At the PBEsol, with the gap widened to HSE06's level, Al2TeS2 (I41md) shows an optical dielectric constant ε$_{∞}$ with the gap opened to match HSE06 of 5.1 and a static dielectric constant ε$_{0}$ with a scissor correction to the HSE06 gap of 7.5.

At the HSE level, monoclinic Tb$_{2}$O$_{3}$ (remark: 4f levels left out) shows a calculated energy band gap of 5.49 eV. Measurements on Tb2O3 (Ia-3) find a band gap of 3.8 eV (optical edge).

According to r2SCAN+U+rVV10, delafossite CuFeO$_{2}$ (R$\bar{3}$m, #166) has a net spin moment of 0.00 μ_B/atom. Measurements on CuFeO2 (R-3m) find a saturation moment per atom of 1.25 μB (delafossite, rhombohedral, powder, in a saturating field, 8 K, pulsed-field magnetization).

According to r2SCAN+DMFT at 600 K with a fixed double counting, paramagnetic, with an assumed rate for phonons, DyFe₂Al (P3̄m1) has a ρ(T = 600 K) calculated within DMFT of 151 μΩ-cm and a DMFT thermopower in the paramagnetic state at 600 K of -2 uV/K.